Calculated properties

When wurtzite cadmium telluride (P6₃mc) is calculated with GW (G0W0@PBE), the theoretical lowest direct bandgap is 1.280 eV. When CdTe (P63mc) is measured, the band gap is 1.47 eV (film, UV-Vis absorption). When hcp ruthenium is calculated with RPBE, the DOS within ~0.2 eV of E_F is 0.822 states/eV per atom and the avg. Fermi velocity v_F is 6.660 10⁵ m/s. We ran PBEsol on O₈SiSn₆ (P6₃mc) (remark: doubtful) and found that its conduction-band effective mass is 0.35 m_0. When BaLaNi₂O₆ (P4/mmm) is calculated with AM05, the theoretical energy gap is 0.00 eV. When antifluorite rubidium telluride is calculated with rev-vdW-DF2, the shear modulus (VRH average) is 5.77 GPa, the Young's modulus (Voigt–Reuss–Hill average) is 15.03 GPa, the elastic modulus C11 is 20.85 GPa, the elastic modulus C12 is 8.55 GPa and the elastic modulus C44 is 5.53 GPa. We ran HSE06@PBE on MgZnSe2 (Cm) (+1.6% biaxial strain in the (100) plane, other dimensions held) and found that its theoretical lowest direct bandgap is 2.761 eV. When tetragonal perovskite O₃PbV (ferromagnetic (100) planes stacked antiferromagnetically) is calculated with LDA, the largest atomic spin magnetic moment is 0.992 μB. When TaP (tantalum phosphide) (I4₁md) (ε_[100] = -2.4%, uniaxial) is calculated with LDA (remark: without LO-TO splitting), the maximum zone-center phonon frequency (no LO-TO splitting) is 417 cm^-1. Experiment gives unstrained TaP (I41md) a highest zone-centre phonon of 411 cm⁻¹ (single crystal, Raman at room temperature). When MnSi₂Ti (P2₁) (uniaxial [001] strain of +1%, laterally clamped) is calculated with PBEsol, the theoretical energy gap is 0.00 eV. When cubic ClCsO₄ (F-43m) ((111)-plane biaxial strain: +3.6%, cell clamped out of plane) is calculated with PBE, the minimum optical phonon frequency ω_min at the Γ point (imaginary modes negative) is -40.87 cm^-1. When HfO₈Zr₃ (Pmm2) (+1% biaxial strain parallel to (001)) is calculated with PBE, the energy relative to the unstrained structure is 3.854 meV atom⁻¹ and the mean in-plane normal stress in the tension-positive convention is 5.429 GPa. We ran r2SCAN on HfN₃Nb₂ (P-3m1) (under 7.5 GPa) and found that its unit-cell parameter a is 3.115 Å, its lattice parameter c is 7.665 Å, its density ρ is 10.48 g/cc, its mean nearest-neighbour distance is 2.198 Å, its shortest bond length from Nb to its first coordination sphere is 2.198 Å and its distance from Nb to its farthest first-shell neighbor is 2.222 Å. We ran PET-OMat-S (machine-learned potential) on NdO₃Y (P3m1) (under 2 GPa) and found that its average volume per atom is 14.5 A^3/atom. When BaO₆SrTi₂ (P4/mmm) (+1% biaxial strain parallel to (001)) is calculated with r2SCAN+D3(BJ) (remark: doubtful), the orientationally averaged effective hole mass (harmonic average) is 1.200 m_0. We ran PBEsol on MgZnO2 (P3m1) and found that its total energy with respect to the Pm structure is -1.38 meV atom⁻¹. When AgVOSe (Pmm2) is calculated with WC, the DOS within ~0.2 eV of E_F is 0.469 states/eV per atom, the avg. Fermi velocity v_F is 2.856 10⁵ m/s, the spin polarization near E_F is 59.37 % and the largest atomic spin magnetic moment is 1.684 μB. We ran PBEsol on B₃N₂P (Cm) (ε_[010] = -1.2%, uniaxial) and found that its conduction-band effective mass is 0.48 m_0. We ran r2SCAN+rVV10 on Al₂Ru (Fm-3m) and found that its bulk modulus B_0 is 138 GPa. We ran r2SCAN on HfO₂ (hafnia) (P4₂/nmc) (ε_[100] = +3%, uniaxial) and found that its energy relative to the unstrained structure is 7.086 meV atom⁻¹ and its longitudinal stress in uniaxial tension (+) or compression (−) is 6.776 GPa. We ran PBEsol on PtAuCu2Zn4 (Pmmm) (remark: doubtful) and found that its unit-cell parameter a is 3.547 Å. We ran rev-vdW-DF2 on NiBr₂ (nickel(II) bromide) (P-3m1) and found that its bulk modulus B_0 is 27 GPa. When NiBr2 (R-3m) is measured, the bulk modulus is 26.8 GPa. We ran LDA on Mg₂O₅Zn₃ (Cm) (uniaxial [100] strain of +1.5%, laterally clamped) and found that its energy relative to the unstrained structure is 1.703 meV atom⁻¹ and its longitudinal stress in uniaxial tension (+) or compression (−) is 3.533 GPa. We ran revPBE on rock-salt sodium fluoride (under +4.5% shear between [001] and [110]) and found that its theoretical energy gap is 6.25 eV. In the lab, unstrained NaF (Fm-3m) shows a band gap of 11.9 eV. We ran HSE06 on Al₃As₂Sb (P3m1) and found that its theoretical lowest direct bandgap is 1.523 eV.